r2SCAN+rVV10 predicts that Hg2UCl5 (space group I4/mmm) has a saturation magnetization of 0.075 T and a spin polarisation P(E_F) of 79 %.

DFT (r2SCAN) gives FeRhPt4 (space group P-1) a saturation magnetization of 0.83 T and a spin polarisation P(E_F) of -29 %.

r2SCAN+rVV10 gives RbAgPu2S4 (space group Cmcm) a saturation magnetization of 0.57 T.

r2SCAN+rVV10 gives K₂YNpSe₄ (space group P2/m, No. 10) a saturation magnetization of 0.20 T.

DFT (r2SCAN) predicts that Hf₂FeZn (space group P4/mmm, No. 123) has a saturation magnetization of 0.083 T and a spin polarisation P(E_F) of -1 %.

DFT (r2SCAN) predicts that CrCo₃ (space group I4/mmm, No. 139) has a saturation magnetization of 0.34 T and a spin polarisation P(E_F) of -71 %.

DFT (r2SCAN) predicts that Ba₆Rh₂Te (space group P3̄1m, No. 162) has a saturation magnetization of 0.017 T and a spin polarisation P(E_F) of 0.0 %.

DFT (r2SCAN) gives RaEuHfSnO₆ (space group F4̄3m, No. 216) a saturation magnetization of 0.57 T.

DFT (r2SCAN) predicts that U₂Fe₁₂P₇ (space group P6̄, No. 174) has a saturation magnetization of 0.15 T and a spin polarisation P(E_F) of 70 %.

DFT (r2SCAN) gives Gd₃Ni (space group Pnma, No. 62) a saturation magnetization of 2.53 T and a spin polarisation P(E_F) of 16 %.

r2SCAN+rVV10 predicts that Ce₄C₂I₂Br₃ (space group C2/m, No. 12) has a saturation magnetization of 0.008 T and a spin polarisation P(E_F) of 17 %.

r2SCAN+U+rVV10 gives FeRu2(CO)6Cl6·2H2O (space group P21/c) a saturation magnetization of 0.10 T.

DFT (r2SCAN) gives CrNi₁₄Ge (space group P4/mmm, No. 123) a saturation magnetization of 0.34 T and a spin polarisation P(E_F) of -72 %.

DFT (r2SCAN) predicts that Ni₂RhPd (space group P4/mmm, No. 123) has a saturation magnetization of 0.70 T and a spin polarisation P(E_F) of -62 %.

r2SCAN+U gives Ba₄CoRe₂O₁₂ (space group R3̄m, No. 166) a saturation magnetization of 0.13 T. Measurements on Ba4CoRe2O12 (R-3m) find a saturation moment per atom of 0.08421 μB (powder, 1.8 K, SQUID saturation magnetization).

DFT (r2SCAN) predicts that Y2Mn2GeSiC (space group Cm) has a saturation magnetization of 0.009 T and a spin polarisation P(E_F) of 9 %.

r2SCAN+U gives TiVO₄ (space group P1, No. 1) a saturation magnetization of 0.17 T.

r2SCAN+U predicts that Li₄Cu₃Cr₃Te₂O₁₆ (space group P1, No. 1) has a saturation magnetization of 0.12 T.

DFT (r2SCAN) predicts that Hf₂MoMn₃ (space group R3̄m, No. 166) has a saturation magnetization of 0.49 T and a spin polarisation P(E_F) of 11 %.

r2SCAN+U predicts that InMoF6 (space group R-3) has a saturation magnetization of 0.30 T.

r2SCAN+U predicts that Na2PuO4 (space group Pbam) has a saturation magnetization of 0.25 T.

r2SCAN+rVV10 gives NaPu₅Cl₁₂ (space group C2/m, No. 12) a saturation magnetization of 0.72 T and a spin polarisation P(E_F) of 100 %.

r2SCAN+rVV10 predicts that CoTi₄Te₄ (space group Ibam, No. 72) has a saturation magnetization of 0.048 T and a spin polarisation P(E_F) of 79 %.

DFT (r2SCAN) gives Cs₂KZnF₆ (space group Fm3̄m, No. 225) a saturation magnetization of 0.064 T and a spin polarisation P(E_F) of -100 %.

DFT (r2SCAN) predicts that GdTiSbO₆ (space group P312, No. 149) has a saturation magnetization of 0.71 T.

r2SCAN+U predicts that CsGaUBr₆ (space group P3̄1c, No. 163) has a saturation magnetization of 0.058 T.

DFT (r2SCAN) gives Na₆AgCl₈ (space group Fm3̄m, No. 225) a saturation magnetization of 0.033 T and a spin polarisation P(E_F) of -100 %.

r2SCAN+U predicts that LiAc₂MnO₆ (space group Fm3̄m, No. 225) has a saturation magnetization of 0.20 T and a spin polarisation P(E_F) of 98 %.

DFT (r2SCAN) predicts that Nb₃Fe₈Cu (space group R3m, No. 160) has a saturation magnetization of 1.14 T and a spin polarisation P(E_F) of 18 %.

r2SCAN+U gives Y2CuFeO6 (space group P21/c) a saturation magnetization of 0.32 T.

DFT (r2SCAN) gives Sr₃Cu₃(PO₄)₄ (space group P2₁/c, No. 14) a saturation magnetization of 0.034 T.

DFT (r2SCAN) predicts that Fe₃Ni₂Pd₃ (space group Pmmm, No. 47) has a saturation magnetization of 1.34 T and a spin polarisation P(E_F) of -46 %.